Computed values

[PBEsol] MnFeNi2 (space group I-4m2, No. 119) (remark: not the ground state): DOS near EF (about ±0.2 eV) = 1.499 states/eV per atom, ⟨vF⟩ = 2.185 10⁵ m/s, spin polarization P close to the Fermi level = -2.20 %, highest spin magnetic moment among all atomic sites = 0.900 μB
[PBE] CuZnO2 (space group Pmc21): density ρ = 5.491 g cm⁻³, average nearest-neighbour interatomic distance = 1.987 Å, cell length a = 3.236 Å, cell parameter along the b axis = 5.681 Å, c = 5.293 Å, average of the 4 shortest interatomic distances from the O site = 1.992 Å
[PET-OMat-S (machine-learned potential)] Ta3N5 (space group Cmcm), -1.6% biaxial strain in the (001) plane: strain energy = 9.918 meV atom⁻¹, avg. in-plane stress (+ = tension) = -7.772 GPa
[optB86b-vdW] AlB2-type ScB2 (space group P6/mmm), -1.5% uniaxial strain along [1-100]: DOS near EF (about ±0.2 eV) = 0.311 states/eV per atom, ⟨vF⟩ = 5.976 10⁵ m/s, strain energy = 3.576 meV atom⁻¹, σ_uniaxial (tensile > 0) = -7.575 GPa
[PBEsol] SiO2 (space group P6_222, No. 180): relative energy vs. the Ama2 polymorph = 8.31 meV atom⁻¹
[PBE] YSc2In2N5 (space group Cm): cell volume per atom = 12.8 Å^3/atom
[LDA] SnF4 (space group I4/mmm): cell volume per atom = 12.2 Å^3/atom [measured: volume = 13.01 Å³/atom (diffraction)]
[GFN1-xTB (tight binding)] Ge, P = 8 GPa: cell volume per atom = 22.3 Å^3/atom [measured: Ge (Fd-3m) at ambient pressure: volume = 22.64 Å³/atom (298 K, diffraction)]
[PBE] CoNi3B2 (space group Fmm2, No. 42), (001) in-plane biaxial strain of +1.5%: DOS near EF (about ±0.2 eV) = 0.711 states/eV per atom, spin polarization P close to the Fermi level = -15.92 %, highest spin magnetic moment among all atomic sites = 0.781 μB, strain energy = 5.141 meV atom⁻¹, avg. in-plane stress (+ = tension) = 6.311 GPa
[HSE06] PbTiBr6, 2D sheet: calculated lowest direct band-gap energy E_dir = 2.367 eV
[revPBE] LiCrNbO4 (space group Imma, No. 74): E_f = -2.18 eV atom⁻¹
[r2SCAN] RuNiGe2 (space group P2_1, No. 4), (010) in-plane biaxial strain of +1% (remark: doubtful: it includes the strain energy of another functional's geometry): strain energy = 5.907 meV atom⁻¹
[PET-OMAD-S (machine-learned potential)] Al2B3N5 (space group R3m, No. 160): cell volume per atom = 7.7 Å^3/atom
[PBEsol] Ni2Cu2N (space group P4/mmm, No. 123), +0.8% uniaxial deformation along [110]: cell length a = 3.777 Å, c = 3.637 Å, density ρ = 8.274 g cm⁻³, average nearest-neighbour interatomic distance = 2.007 Å, shortest Ni nearest-neighbour distance = 1.819 Å, distance from Ni to its farthest first-shell neighbor = 2.687 Å
[PBEsol] α′-Ag3In (space group Pm-3m, No. 221), P = 5 GPa: lowest optical phonon frequency at Γ (imaginary shown as negative) = 109.8 cm^-1
[PBE] HfZrTi2O8 (space group Pmmm, No. 47): cell volume per atom = 11.9 Å^3/atom